DFT results

crystal  symmetry  system  experiment  method  remark  result
Cu3IrSc4  I4/mmm, tetragonal  I4/mmm chemical order, 50% hetero-pairs  -  DFT (r2SCAN)  -  energy of formation -0.52 eV per atom
Ca3Ga3Ge2Pd  P-62m, hexagonal  -  -  hybrid DFT (HSE06)  -  computed band gap 0.00 eV
CoKSe2  C2/c, monoclinic  -  -  PET-OMat-S (machine-learned potential)  not the ground state  bulk modulus 16 GPa
C14H4S12  P-1, triclinic  -1.2% (010) biaxial strain  unstrained C14H4S12 (P-1): volume 15.67 Å³/atom (292 K, diffraction)  r2SCAN+D3(BJ)  -  volume 14.9 Å³ per atom
LiNOTi  Pmmn, orthorhombic  -  -  DFT (PBEsol)  -  transverse speed of sound in a polycrystal 5.335 km/s; elastic Debye temperature 844.7 K
AgB2Ba2S6  C2/m, monoclinic  -  -  DFT (PBEsol)  -  energy of formation -1.04 eV per atom
C10H4Bi2S2  P2_1/c, monoclinic  +1% (001) biaxial strain  -  rVV10  -  volume 14.6 Å³ per atom
CdIn4MgY6  P4/mmm, tetragonal  -  -  HSE12  -  computed band gap 0.00 eV
Al3Hf4  P6/mmm, hexagonal  +3% (0001) biaxial strain  -  DFT (r2SCAN)  -  density of states within about 0.2 eV of the Fermi level 0.365 states/eV per atom; energy relative to the unstrained cell 28.98 meV/atom; mean in-plane stress, positive in tension 7.735 GPa
As2Hf3Sc  P-4m2, tetragonal  -  -  DFT (PBEsol)  -  volume 18.4 Å³ per atom
Hg2InAlCl4  Cm  -  -  DFT (PBEsol)  -  bulk modulus 10 GPa
Ag7Cu2  P-31m, trigonal  P = 3 GPa  -  rMS-RPBEl  -  density of states within about 0.2 eV of the Fermi level 0.237 states/eV per atom